In experiments on MnCoP (Pnma), the volume is 11.64 Å³/atom (diffraction). According to PBEsol, MnCoP (manganese cobalt phosphide) in P6̄2m has a volume of 10.8 Å³ per atom. At the LDA level, ordered Cd₀.₂₅Zn₀.₇₅S in P3m1 ((101̄0) in-plane biaxial strain of +0.75%) shows a volume of 20.4 Å³ per atom. According to PBE+D3(BJ), BiSb₃Se₂Te₄ in R3m ((0001) in-plane biaxial strain of -1.5%) has a volume of 29.8 Å³ per atom. According to SevenNet-l3i5 (machine-learned potential), Sr2AlTaO6 in P4/mmm has a volume of 12.4 Å³ per atom. As measured, Cu (Fm-3m) has a volume of 11.50 Å³/atom (diffraction). According to PBE, copper in Fm3̄m has a volume of 11.8 Å³ per atom. At the LDA level, gamma-titanium aluminide shows a volume of 15.2 Å³ per atom. According to PBE+U, Be₂Y₂MnO₇ (beryllium yttrium manganese oxide) in P4̄2₁m has a volume of 11.1 Å³ per atom. According to vdW-DF2, antiperovskite MgCNi₃ has a volume of 11.9 Å³ per atom.